{"compound": "Zr4Hf4SiGe3", "space_group": "I4mm", "method": "PET-MAD-S 1.6 (machine-learned potential)", "single-crystal elastic constant C44 [GPa]": 49.39, "VRH Poisson's ratio": 0.329, "longitudinal sound velocity v_l (polycrystalline) [km/s]": 4.311, "shear sound speed (polycrystalline) [km/s]": 2.176, "Debye characteristic temperature from elastic data [K]": 267.7}
{"compound": "TiS", "space_group": "P6_3/mmc", "method": "rSCAN", "volume per atom [Å3/atom]": 14.8, "experiment": "volume = 15.18 Å³/atom (diffraction)"}
{"compound": "delafossite PdCoO2", "system": "under 7.5 GPa", "method": "r2SCAN", "bulk resistivity at room temperature [μΩ·cm]": 3.9, "experiment": "PdCoO2 (R-3m) at ambient pressure: resistivity = 3.05 μΩ cm (in the basal plane, 295 K, ion-beam-patterned bars)"}
{"compound": "Sr4NiPtCu2P4", "space_group": "Imm2", "system": "+2% (001) biaxial strain, out-of-plane dimension fixed", "method": "r2SCAN", "average nearest-neighbor distance ⟨d_NN⟩ [Å]": 2.604, "shortest center-to-vertex distance in the P coordination polyhedron [Å]": 2.222, "longest P–X distance (X = first-shell neighbor) [Å]": 2.446}
{"compound": "M'-LuTaO4", "space_group": "P2/c", "method": "PBEsol", "volume per atom [Å3/atom]": 11.8, "experiment": "volume = 11.92 Å³/atom (diffraction)"}
{"compound": "K2AsOF5", "space_group": "I4mm", "method": "PBEsol", "static dielectric constant κ": 6.3}
{"compound": "chalcopyrite MgSiP2", "space_group": "I-42d", "system": "-2% uniaxial strain along [110]", "method": "PBEsol", "calculated energy band gap [eV]": 1.23, "experiment": "unstrained MgSiP2 (chalcopyrite, I-42d): band gap = 2.03 eV"}
{"compound": "ordered Sn0.1Si0.3Ge0.6", "space_group": "Cm", "system": "under 8 GPa", "method": "MGGAC", "calculated energy band gap [eV]": 0.85}
{"compound": "Ag2Zn2TeO6", "space_group": "C2/m", "system": "under 16 GPa", "method": "PBEsol", "density [g cm⁻³]": 7.639, "average nearest-neighbor distance ⟨d_NN⟩ [Å]": 2.015, "shortest center-to-vertex distance in the Ag coordination polyhedron [Å]": 2.278, "longest Ag–X distance (X = first-shell neighbor) [Å]": 2.278, "ΔV/V_0 [%]": -19.02}
{"compound": "wolframite-type GaTaO4", "system": "+2.4% (001) biaxial strain", "method": "HSE06", "calculated energy band gap [eV]": 5.15, "experiment": "unstrained GaTaO4 (P2/c): band gap = 4.61 eV (powder, diffuse reflectance)"}
{"compound": "Mg2Cu3PtZn6", "space_group": "Imm2", "method": "HSEsol", "volume per atom [Å3/atom]": 15.1}
{"compound": "ordered Hg0.2Zn0.8Te", "space_group": "I-4m2", "system": "[100], [001] shear strain component = +3.6%", "method": "Stillinger-Weber (force field)", "remark": "without LO-TO splitting", "highest-frequency Γ mode without LO–TO splitting [cm^-1]": 276}